r2SCAN-L run on alpha-zinc phosphide finished: energy of formation = -0.25 eV per atom [measured: formation enthalpy = -38 kcal/mol (298 K)]
revPBE run on hexagonal terbium indate (TbInO3) [P63cm, No. 185] finished: energy of formation = -2.40 eV per atom
r2SCANh run on NaCl-type cesium hydride finished: lattice constant a = 6.376 Å [measured: a = 6.38 Å (NaCl type (B1))]
G₀W₀@HSE06 run on paraelectric SbSI [Pnma], on the r2SCAN+rVV10 structure finished: calculated least direct gap = 2.70 eV [measured: smallest direct gap = 1.88 eV (paraelectric, along c, 298 K, E parallel to c, absorption edge)]
diffusion Monte Carlo run on α-KHF2 [I4/mcm], on the r2SCAN structure finished: cohesive energy = 3.67 eV per atom
HSEsol run on InCl3 [C2/m] finished: calculated band gap = 5.16 eV
HSE06 run on half-Heusler BiPdGd finished: energy of formation = -1.13 eV per atom
r2SCANh run on B2 AlPd finished: energy of formation = -0.97 eV per atom [measured: AlPd (phase not stated): formation enthalpy = -180 kJ/mol]
revPBE run on inyoite (CaB3O3(OH)5·4H2O) (remark: it relaxed far from the starting structure) finished: calculated least direct gap = 5.13 eV
PBEsol run on cubic FeCo2Si [Fm-3m, No. 225] finished: energy of formation = -0.39 eV per atom [measured: formation enthalpy = -154 kJ/mol (powder, 298 K, high-temperature direct synthesis calorimetry)]
r2SCAN, corrected for spin-orbit coupling run on natrotantite (Ta4Na2O11) finished: calculated band gap = 3.88 eV [measured: band gap = 4.3 eV (powder)]
LDA run on orthopyroxene-type manganese metagermanate finished: lattice constant a = 5.372 Å, lattice constant b = 19.020 Å, lattice constant c = 9.080 Å [measured: a = 5.437, b = 19.245, c = 9.228 Å (diffraction, on the paper's own axes)]
r²SCAN run on rhombohedral BFO [R3c, No. 161] finished: elastic constant C33 = 152 GPa, elastic constant C44 = 32.7 GPa, elastic constant C66 = 51.1 GPa [measured: C44 = 40 GPa (by acoustic pump-probe spectroscopy, on a single crystal)]
BEEF-vdW run on palladium cobaltate delafossite finished: energy of formation = -0.82 eV per atom
r²SCAN run on cubic sodium bromate (NaBrO3) [P213, No. 198] finished: isotropic shear modulus = 18.8 GPa, isotropic Young's modulus = 47.3 GPa, isotropic Poisson's ratio = 0.258, elastic constant C11 = 62.5 GPa, elastic constant C12 = 17.7 GPa, elastic constant C13 = 17.7 GPa [measured: shear modulus = 16.68 GPa (cubic, single crystal, 298 K, Hill average of single-crystal constants, adiabatic, ultrasonic pulse), Poisson's ratio = 0.265 (cubic, single crystal, 298 K, Hill average of single-crystal constants, adiabatic, ultrasonic pulse), C11 = 55.8 GPa (at 298 K, by ultrasonic pulse superposition), C12 = 17.1 GPa (at 298 K, by ultrasonic pulse superposition)]
AM05 run on layered perovskite distrontium ruthenate finished: bulk modulus = 147 GPa